Computed values

Ga$_{3}$AlN$_{4}$ in P$\bar{4}$3m, (001)-plane biaxial strain: -1% / PBE0@PBE / theoretical band gap 4.36 eV [experimental value: Al0.25Ga0.75N (alloy, amorphous): optical gap = 4.1 eV (film, from transmission cutoff near 300 nm, UV-visible transmission)]
Fe$_{2}$MnNi in P2/m / PBE (remark: not the ground state) / density 8.605 g/cm³ / mean distance to the nearest neighbour 2.469 Å / lattice constant a 4.316 Å / lattice constant b 2.469 Å / lattice constant c 4.325 Å / β of the conventional cell 109.4 °
Pb3SnTi2O9 in P4mm / PBE / theoretical smallest direct gap 2.378 eV
Li8GeO6 in P63cm, +3% uniaxial strain along [1-100] / r2SCAN / volume 9.4 Å³ per atom [experimental value: unstrained Li8GeO6 (P63cm): volume = 9.37 Å³/atom (diffraction)]
Ta$_{4}$NbC$_{5}$ in I4/mmm / PBE / volume 11.2 Å³ per atom
PdPtSn$_{2}$ in Pmn2$_{1}$ / PBEsol / density 11.70 g/cm³ / mean distance to the nearest neighbour 2.659 Å / lattice constant a 3.955 Å / lattice constant b 6.109 Å / lattice constant c 6.330 Å / mean distance from the Pt site to its 10 nearest neighbours 2.887 Å
CuAlTi2O6 in R3 / HSEsol / theoretical band gap 2.25 eV
In$_{2}$TeSe, nanosheet / HSE06 (remark: doubtful) / electron affinity 3.75 eV
NbCoB$_{2}$ in Pnma / PBE / net moment 0.00 μB per atom
BaSrOS in R3m / SevenNet-l3i5+D3(BJ) (machine-learned potential) / bulk modulus 57 GPa
hexagonal indium nitride / SevenNet-l3i5 (machine-learned potential) / bulk modulus 126 GPa [experimental value: bulk modulus = 144 GPa (wurtzite, X-ray diffraction)]
HfTi$_{3}$O$_{8}$ in P$\bar{4}$m2 / GFN1-xTB (tight binding) / volume 10.8 Å³ per atom